PET-OMat-S (machine-learned potential) gives TiRuSi [Pnma] (+4.5% shear strain between [001] and [010]) an elastic strain energy of 8.013 meV atom⁻¹ and a τ_shear of 3.891 GPa.

GGA-PBE predicts that cubic OsS2 [Pa-3] (on the lattice of FeS2) has a B0 of 367 GPa.

HSE predicts that LaNiAsO [P4/nmm] (at 4 GPa) has a calculated band gap of 0.00 eV. Measurements on LaNiAsO (P4/nmm) at ambient pressure find a band gap of 0 eV (a metal, no gap).

GGA-PBEsol gives rhombohedral ScInGa2O6 [R3] an electron effective mass of 0.29 m_e.

revTPSS gives 15R-SiC [R3m] (-1.2% biaxial strain in the (0001) plane) a volume of 10.1 Å³ per atom. Experimentally, unstrained SiC (P3m1) has a volume of 10.34 Å³/atom (diffraction).

GGA-PBE predicts that In2PAs [P3m1] has a GH of 27.11 GPa, a polycrystalline Young's modulus (Hill) of 69.47 GPa, an elastic stiffness constant C11 of 91.99 GPa, an elastic stiffness constant C12 of 38.21 GPa, an elastic stiffness constant C13 of 27.32 GPa and an elastic stiffness constant C33 of 107.4 GPa.

r2SCAN+rVV10 gives hexagonal TaReS4 [P-6m2] (at 6 GPa) a DOS within ~0.2 eV of EF of 0.688 states/eV per atom.

LDA predicts that trigonal HfTiNbN3 [P3m1] has a formation energy from the elements of -1.94 eV/atom.

PBE+U gives LiPVO4 [Cmcm] an a of 5.606 Å, a b lattice parameter of 8.497 Å and a c of 6.188 Å.

PET-OMat-S (machine-learned potential) gives rhombohedral Sn6SbAs3 [R-3m] (remark: without LO-TO splitting) a maximum zone-center phonon frequency (no LO-TO splitting) of 118 cm⁻¹.

PET-OMAD-S (machine-learned potential) gives monoclinic Sn2Pb3Si3 [Pm] (at 1.5 GPa) (remark: doubtful: it relaxed to a cell whose proportions differ from the given one's by over 8%) a volume of 29.5 Å³ per atom.

PBE0 gives rhombohedral ScBiAl2O6 [R3] (+1.6% uniaxial strain along [0001]) (remark: doubtful: the step to a band edge, which was taken from another method's bands, may not hold here) a calculated minimum direct band gap of 5.191 eV.

r²SCAN predicts that tetragonal Sr2FeOsO6 [I4/mmm] has a total magnetic moment per atom of 0.00 μB per atom.

PBE+D3(BJ) gives rhombohedral RbLiO8Br2 [R3m] (remark: doubtful) a formation energy from the elements of -0.37 eV/atom.

PET-OMat-S (machine-learned potential) predicts that rhombohedral Sn3SiO8 [R-3] has a volume of 10.4 Å³ per atom.

r2SCAN+D3(BJ) gives orthorhombic BrF3 [Cmc21] (+2% uniaxial strain along [001]) (remark: doubtful) an electron effective mass of 1.58 m_e.